compound; space group; case; theory; result; experiment
CuCoGeSi; #6; +1.6% uniaxial strain along [010]; DFT (PBEsol); "cell length a 5.229 angstrom; b-axis lattice constant 3.440 angstrom; cell parameter along the c axis 5.768 angstrom; density 7.143 g/cm^3; nearest-neighbor distance averaged over all atoms 2.311 angstrom; shortest Ge–X distance (X in the first shell) 2.313 angstrom"; -
Ni2LaP2; #139; -; DFT (PBE); "cell length a 4.009 angstrom; cell parameter along the c axis 9.652 angstrom; density 6.812 g/cm^3; nearest-neighbor distance averaged over all atoms 2.470 angstrom; shortest La–X distance (X in the first shell) 3.104 angstrom; longest La–neighbour distance in the first coordination sphere 3.137 angstrom"; a = 4.007, c = 9.632 Å (295 K, X-ray diffraction)